Calculated properties

Formula; Symmetry; Theory; Result; measured
ternary skutterudite Ge3Ir2Se3; R-3; G₀W₀@r2SCAN; "G₀W₀ onset energy for fast impact ionization by hot electrons 4.34 eV; calculated G₀W₀ QP energy gap taken as input to the ionization rates 1.47 eV; fast impact ionisation onset E_onset for holes (G₀W₀) 4.7 eV; G0W0 electron lifetime at 15 eV above the CBM 0.61 fs"; -
RuP3; #2; G₀W₀@r2SCAN; "G₀W₀ onset energy for fast impact ionization by hot electrons 4.58 eV; calculated G₀W₀ QP energy gap taken as input to the ionization rates 1.51 eV; fast impact ionisation onset E_onset for holes (G₀W₀) 4.1 eV; G0W0 electron lifetime at 15 eV above the CBM 0.59 fs"; -
ordered Mg0.5Cd0.5SnP2; #82; G₀W₀@r2SCAN; "G₀W₀ onset energy for fast impact ionization by hot electrons 5.24 eV; calculated G₀W₀ QP energy gap taken as input to the ionization rates 1.78 eV; fast impact ionisation onset E_onset for holes (G₀W₀) 3.9 eV; G0W0 electron lifetime at 15 eV above the CBM 0.46 fs"; -
monoclinic AlNbO4; -; G₀W₀@r2SCAN; "G₀W₀ onset energy for fast impact ionization by hot electrons 10.53 eV; calculated G₀W₀ QP energy gap taken as input to the ionization rates 6.06 eV; fast impact ionisation onset E_onset for holes (G₀W₀) 16.7 eV; G0W0 electron lifetime at 15 eV above the CBM 1.99 fs"; -
Zn3Se2S; #9; G₀W₀@r2SCAN; "G₀W₀ onset energy for fast impact ionization by hot electrons 8.15 eV; calculated G₀W₀ QP energy gap taken as input to the ionization rates 3.01 eV; fast impact ionisation onset E_onset for holes (G₀W₀) 12.7 eV; G0W0 electron lifetime at 15 eV above the CBM 0.69 fs"; -
K2Nb3Br9; C2/m; G₀W₀@r2SCAN; "G₀W₀ onset energy for fast impact ionization by hot electrons 5.86 eV; calculated G₀W₀ QP energy gap taken as input to the ionization rates 2.35 eV; fast impact ionisation onset E_onset for holes (G₀W₀) 5.2 eV; G0W0 electron lifetime at 15 eV above the CBM 0.84 fs"; -
wurtzite GaN; P63mc; G₀W₀@r2SCAN; "G₀W₀ onset energy for fast impact ionization by hot electrons 10.7 eV; calculated G₀W₀ QP energy gap taken as input to the ionization rates 3.51 eV; fast impact ionisation onset E_onset for holes (G₀W₀) 11.9 eV; G0W0 electron lifetime at 15 eV above the CBM 1.57 fs"; band gap = 3.39 eV (2H, direct)
spinel Lu2CdS4; -; G₀W₀@r2SCAN; "G₀W₀ onset energy for fast impact ionization by hot electrons 8.19 eV; calculated G₀W₀ QP energy gap taken as input to the ionization rates 2.68 eV; fast impact ionisation onset E_onset for holes (G₀W₀) 11.7 eV; G0W0 electron lifetime at 15 eV above the CBM 0.75 fs"; band gap = 2.5 eV (powder, 300 K, optical)
Zn4BeS5; I-4; G₀W₀@r2SCAN; "G₀W₀ onset energy for fast impact ionization by hot electrons 8.3 eV; fast impact ionisation onset E_onset for holes (G₀W₀) 12.4 eV; G0W0 electron lifetime at 15 eV above the CBM 0.66 fs; calculated G₀W₀ QP energy gap taken as input to the ionization rates 4.15 eV"; -
In2AlN3; #36; G₀W₀@r2SCAN; "G₀W₀ onset energy for fast impact ionization by hot electrons 9.3 eV; calculated G₀W₀ QP energy gap taken as input to the ionization rates 2.25 eV; fast impact ionisation onset E_onset for holes (G₀W₀) 5.4 eV; G0W0 electron lifetime at 15 eV above the CBM 1.19 fs"; -
PbB2Se4; #53; G₀W₀@r2SCAN; "G₀W₀ onset energy for fast impact ionization by hot electrons 3.93 eV; fast impact ionisation onset E_onset for holes (G₀W₀) 3.0 eV; G0W0 electron lifetime at 15 eV above the CBM 0.64 fs; calculated G₀W₀ QP energy gap taken as input to the ionization rates 0.66 eV"; -
BeP2N4; #227; G₀W₀@r2SCAN; "G₀W₀ onset energy for fast impact ionization by hot electrons 12.21 eV; calculated G₀W₀ QP energy gap taken as input to the ionization rates 5.75 eV; fast impact ionisation onset E_onset for holes (G₀W₀) 8.6 eV; G0W0 electron lifetime at 15 eV above the CBM 3.41 fs"; -
Li2HgSnSe4; #121; G₀W₀@r2SCAN; "G₀W₀ onset energy for fast impact ionization by hot electrons 6.97 eV; calculated G₀W₀ QP energy gap taken as input to the ionization rates 2.14 eV; fast impact ionisation onset E_onset for holes (G₀W₀) 3.9 eV; G0W0 electron lifetime at 15 eV above the CBM 0.70 fs"; Li2HgSnSe4 (Pmn21): band gap = 1.93 eV (single crystal)
Ba2TiOF6; C2/m; G₀W₀@r2SCAN; "G₀W₀ onset energy for fast impact ionization by hot electrons 13.24 eV; fast impact ionisation onset E_onset for holes (G₀W₀) 15.6 eV; G0W0 electron lifetime at 15 eV above the CBM 4.20 fs; calculated G₀W₀ QP energy gap taken as input to the ionization rates 7.75 eV"; -
zinc-blende CdS; F-43m; G₀W₀@r2SCAN; "G₀W₀ onset energy for fast impact ionization by hot electrons 8.35 eV; calculated G₀W₀ QP energy gap taken as input to the ionization rates 2.36 eV; fast impact ionisation onset E_onset for holes (G₀W₀) 12.3 eV; G0W0 electron lifetime at 15 eV above the CBM 0.70 fs"; band gap = 2.42 eV (sphalerite, 298 K)
ordered Sn0.5Ge0.5O2; #82; G₀W₀@r2SCAN; "G₀W₀ onset energy for fast impact ionization by hot electrons 12.42 eV; calculated G₀W₀ QP energy gap taken as input to the ionization rates 5.77 eV; G0W0 electron lifetime at 15 eV above the CBM 3.52 fs"; -
Sr4Bi2O; I4mm; G₀W₀@r2SCAN; "G₀W₀ onset energy for fast impact ionization by hot electrons 4.97 eV; calculated G₀W₀ QP energy gap taken as input to the ionization rates 1.92 eV; fast impact ionisation onset E_onset for holes (G₀W₀) 9.7 eV; G0W0 electron lifetime at 15 eV above the CBM 0.40 fs"; -
chalcopyrite MgSnSb2; -; G₀W₀@r2SCAN; "G₀W₀ onset energy for fast impact ionization by hot electrons 4.13 eV; calculated G₀W₀ QP energy gap taken as input to the ionization rates 1.13 eV; fast impact ionisation onset E_onset for holes (G₀W₀) 3.0 eV; G0W0 electron lifetime at 15 eV above the CBM 0.42 fs"; -
Zr3N4; Pnma; G₀W₀@r2SCAN; "G₀W₀ onset energy for fast impact ionization by hot electrons 6.25 eV; calculated G₀W₀ QP energy gap taken as input to the ionization rates 1.96 eV; fast impact ionisation onset E_onset for holes (G₀W₀) 4.6 eV; G0W0 electron lifetime at 15 eV above the CBM 0.61 fs"; band gap = 1.8 eV (optical absorption)
ordered CdTe0.5S0.5; #115; G₀W₀@r2SCAN; "G₀W₀ onset energy for fast impact ionization by hot electrons 7.24 eV; calculated G₀W₀ QP energy gap taken as input to the ionization rates 1.64 eV; fast impact ionisation onset E_onset for holes (G₀W₀) 7.5 eV; G0W0 electron lifetime at 15 eV above the CBM 0.63 fs"; -
ordered CdTe0.25S0.75; #160; G₀W₀@r2SCAN; "G₀W₀ onset energy for fast impact ionization by hot electrons 7.62 eV; calculated G₀W₀ QP energy gap taken as input to the ionization rates 0.94 eV; fast impact ionisation onset E_onset for holes (G₀W₀) 8.1 eV; G0W0 electron lifetime at 15 eV above the CBM 0.65 fs"; -